crystal  symmetry  method  volume [Å3/atom]  measured
TiOCl  Pmmn, orthorhombic  DFT-PBE  19  volume = 17.14 Å³/atom (diffraction)
fcc Ir  Fm3̄m, cubic  HSE06+D3  14  volume = 14.15 Å³/atom (diffraction)
Gd₅Si₃  P6₃/mcm, hexagonal  r2SCAN0  26  volume = 25.19 Å³/atom (diffraction)
Cr₂GeC MAX phase  P6₃/mmc, hexagonal  B3LYP  13  -